Q: What does rev-vdW-DF2 give for chalcopyrite CuInS2 (I-42d, no. 122) (remark: without LO-TO splitting)?
A: The highest-frequency Γ mode without LO–TO splitting is 308 cm^-1.
Experiment gives it a highest zone-centre phonon of 328 cm⁻¹ (infrared spectroscopy).

Q: What does optB86b-vdW give for rock-salt InTe (remark: without LO-TO splitting)?
A: The highest-frequency Γ mode without LO–TO splitting is 87 cm^-1.